Simulation summary

With GGA-PBEsol, we obtain for In3Al2P2Sb3 [R3m] a mean atomic volume of 29 A^3/atom.
Calculations on Ca₄Zr₃O₁₀ [I4/mmm] with GGA-PBEsol yield a mean atomic volume of 14 A^3/atom.
Calculations on LaCuTe [P4/nmm] with PET-OMat-S (machine-learned potential) yield a mean atomic volume of 28 A^3/atom.
With MS1, we obtain for Na₂PdH₆ [Fm-3m] a mean atomic volume of 11 A^3/atom.
Calculations on Ti₄SiSn [C2/m] with r2SCAN+SOC yield a mean atomic volume of 17 A^3/atom.
Calculations on Ga6P5Sb [P3m1] with optB88-vdW yield a mean atomic volume of 23 A^3/atom.
With HSE, we obtain for VNiIrPt [Pmmm] (remark: doubtful) a mean atomic volume of 13 A^3/atom.
With mBEEF, we obtain for CaZnTa₂N₂O₄ [I-42m] a mean atomic volume of 12 A^3/atom.
With r2SCAN+rVV10, we obtain for TaNi₂Si₂ [I4/mmm] a mean atomic volume of 13 A^3/atom.
With r2SCAN+D3(BJ), we obtain for La₂SnN [R-3m] a mean atomic volume of 25 A^3/atom.
With PET-MAD-S 1.6 (machine-learned potential), we obtain for calcite-type zinc carbonate (pressurized to 1.5 GPa) a mean atomic volume of 9 A^3/atom. Experiment gives ZnCO3 (R-3c) at ambient pressure a volume of 9.39 Å³/atom (diffraction).
With HSE, we obtain for Nd₂AuZnSi₂ [P-6m2] (remark: doubtful: the run may have ended in a false, metastable or unconverged electronic or spin state) a mean atomic volume of 23 A^3/atom.
Calculations on HfCuPd₃Zn [R3m] with r²SCAN yield a mean atomic volume of 16 A^3/atom.
With GAM, we obtain for RuPd₂NiGe₂ [P-4m2] a mean atomic volume of 15 A^3/atom.
Calculations on Ti₆O [P-31m] (uniaxial [0001] strain of +1.2%) with PET-OMat-S (machine-learned potential) yield a mean atomic volume of 15 A^3/atom. Experiment gives unstrained Ti6O (P-31m) a volume of 15.43 Å³/atom (diffraction).
Calculations on In4PBiSb2 [Amm2] with r²SCAN yield a mean atomic volume of 33 A^3/atom.